HSE06 gives a neutral Al-site vacancy (site 1 of 3) in CoPtNi₃Al₃ intermetallic (space group Pm, #6) (vs. pure elements, 24 atoms/cell) (remark: doubtful: it includes the strain energy of another functional's geometry) a formation energy of 3.2 eV.
r²SCAN+rVV10 gives Pb₄S₂SeTe (space group Pm, #6) a lattice constant a of 4.391 Å, a lattice constant b of 4.338 Å and a lattice constant c of 12.35 Å.
LDA gives a substitutional In impurity at the Ge site in GeS₂ (space group I-42d, #122) (substituted fraction x = 1/16) (remark: doubtful: it includes the strain energy of another functional's geometry) a substitution energy of 0.9 eV.
r2SCAN gives a 2D sheet of titanium vanadium tin sulfide (TiVSn₂S₈) (space group P2/m, #10) (layer count 1) a density of states within about 0.2 eV of the Fermi level of 0.135 states/eV per atom, a spin polarisation near the Fermi level of 90.39 % and a largest spin moment on one atom of 1.025 μB.
HSE06 predicts that the (100) surface plane of cobalt germanide (Co₇Ge₃) (space group C2/m, #12) (slab thickness = 12.0 Å) has a calculated band gap of 0.0 eV.
vdW-DF-cx gives IrSn₄ intermetallic (space group Ccce, #68) (remark: doubtful) a density of states within about 0.2 eV of the Fermi level of 0.387 states/eV per atom.
PET-OMat-S (machine-learned potential) gives Ni2CuIn (space group I-4m2) a shear modulus (Hill average) of 38.27 GPa, a Young's modulus (Hill average) of 105.2 GPa, an elastic constant C11 of 170.4 GPa, an elastic constant C12 of 116.8 GPa, an elastic constant C13 of 130.5 GPa and an elastic constant C33 of 160.0 GPa.
LDA gives the (001) surface plane of alpha-FeSi₂ (slab thickness = 20.4 Å) a work function of 5.6 eV. In experiments on FeSi2 (Cmce), the work function is 4.7 eV (film, ultraviolet photoelectron spectroscopy).
AM05 gives the neutral C interstitial in Au₂Cu₂Sn₃Bi intermetallic (space group P3m1, #156) (vs. pure elements, 32 atoms/cell) (remark: doubtful: it includes the strain energy of another functional's geometry) a formation energy of 3.9 eV.
PET-OMAD-S (machine-learned potential) gives Sc6Ir5Pt (space group Cmmm) a volume of 16 Å³ per atom.
HSE06 predicts that the (110) surface plane of potassium sodium chromium fluoride (K₂NaCrF₆) (space group Fm-3m, #225) (slab thickness = 5.8 Å) has an ionization potential of 6.8 eV.
PBEsol+DMFT gives a neutral C interstitial in Sr2NiCuAs2 (space group P-6m2) (24-atom cell) a largest lasting moment of a d shell in the paramagnet of 0.243 μB and a largest instantaneous moment of a d shell of 0.974 μB.
r²SCAN+D3(BJ)-ATM gives a substitutional Bi impurity at the Sn site in barium hafnium tin oxide (Ba₃HfSn₂O₉) (space group P-3m1, #164) (with 16.7% bismuth) a net spin moment of the cell of 0.926 μB and a largest spin moment on one atom of 0.160 μB.
DD-r²SCANH predicts that scandium indium nitride (Sc₅In₃N₈) (space group R3m, #160) has a calculated widest gap near the Fermi level of 1.894 eV and a calculated gap between filled and empty levels of 1.894 eV.
PBEsol predicts that the (001) surface plane of perovskite CaIrO₃ (slab thickness = 10.5 Å) has a surface energy of 1.5 J/m².
HSE06 gives the (100) surface plane of indium gallium phosphide (InGa₂P₃) (space group C2/m, #12) (slab thickness = 11.9 Å) an electron affinity of 3.9 eV.